Computed values

orthorhombic Cu2AgAsS4 in Pmn21, orthorhombic by PBEsol → volume 19.0 Å^3/atom
tetragonal Cu2LaO4 in I41/a, tetragonal by r²SCAN → volume 12.0 Å^3/atom
monoclinic La2NSeF in C2/m, monoclinic by r²SCAN → volume 22.1 Å^3/atom
TiRhSi in Pnma by HSE06 → volume 14.1 Å^3/atom
triclinic Be2SiGePSbAs2 in P1, triclinic by PBEsol → volume 19.8 Å^3/atom
orthorhombic Ta4VTiHf2Ge4 in Amm2, orthorhombic by r²SCAN → volume 17.5 Å^3/atom
Hf4AuSnN2 in P-6m2 by PBEsol → volume 15.9 Å^3/atom
rhombohedral WLiNaO4 in R3, rhombohedral by MACE-MPA-0 (machine-learned potential) → volume 16.7 Å^3/atom
monoclinic CuYBaSe3 in P21/m, monoclinic by PET-OMAD-S (machine-learned potential) → volume 26.1 Å^3/atom
monoclinic Cu5Ni in C2/m, monoclinic by MACE-MPA-0 (machine-learned potential) → volume 11.8 Å^3/atom
CrCo4Rh4 in Cm by MACE-MPA-0 (machine-learned potential) → volume 12.7 Å^3/atom
tetragonal Co4MoNbTi6 in I4/mmm, tetragonal by PBEsol → volume 13.8 Å^3/atom
HoH2O2Cl in P21/m by mBEEF → volume 12.2 Å^3/atom; vs observed: volume 11.86 Å³/atom (140 K, diffraction)
orthorhombic MoW in Amm2, orthorhombic by PET-OMat-S (machine-learned potential) → volume 16.0 Å^3/atom
orthorhombic Al2Ga2Pt3IrZr4 in Imm2, orthorhombic by PET-OMAD-S (machine-learned potential) → volume 16.8 Å^3/atom
rock-salt AgCl in Fm-3m, cubic by PBEsol → volume 20.2 Å^3/atom; vs observed: volume 21.33 Å³/atom (diffraction)
orthorhombic Ni2CoRu4 in Fmm2, orthorhombic by r²SCAN → volume 12.4 Å^3/atom
monoclinic Bi2Y4AsTe in P2/m, monoclinic by r²SCAN → volume 29.2 Å^3/atom
Zr4CO in P2/m by r²SCAN → volume 16.7 Å^3/atom
hexagonal Al3PdCa2 in P63/mmc, hexagonal by PET-OMAD-S (machine-learned potential) → volume 19.7 Å^3/atom
tetragonal VKN2 in I41/amd, tetragonal by r²SCAN → volume 17.3 Å^3/atom
orthorhombic Ti2Hf3C2N3 in Imm2, orthorhombic by PET-OMat-S (machine-learned potential) → volume 11.2 Å^3/atom
trigonal W2Nb in P-3m1, trigonal by r²SCAN → volume 16.5 Å^3/atom
tetragonal Sn2AgZr in P4/mmm, tetragonal by HSE06 → volume 21.4 Å^3/atom
orthorhombic ZnTa2Ti2 in Fmmm, orthorhombic by MACE-MPA-0 (machine-learned potential) → volume 17.1 Å^3/atom
PdPtS4 in Fdd2 by PET-OMat-S (machine-learned potential) → volume 18.0 Å^3/atom
ZnCd3Ga2N2O4 in P1 by SevenNet-l3i5 (machine-learned potential) → volume 14.2 Å^3/atom
orthorhombic ZnAg2SiSe2Te2 in Fmm2, orthorhombic by BEEF-vdW → volume 28.6 Å^3/atom
hexagonal Pb6Se5S in P-62m, hexagonal by r2SCAN0 → volume 28.8 Å^3/atom
Zn8Te3Se5 in Cm by rVV10 → volume 25.8 Å^3/atom
hexagonal Sc8Te in P-62m, hexagonal by PET-OMat-S (machine-learned potential) → volume 24.3 Å^3/atom
Bi3O4I in P4/mmm by MACE-MPA-0 (machine-learned potential) → volume 20.0 Å^3/atom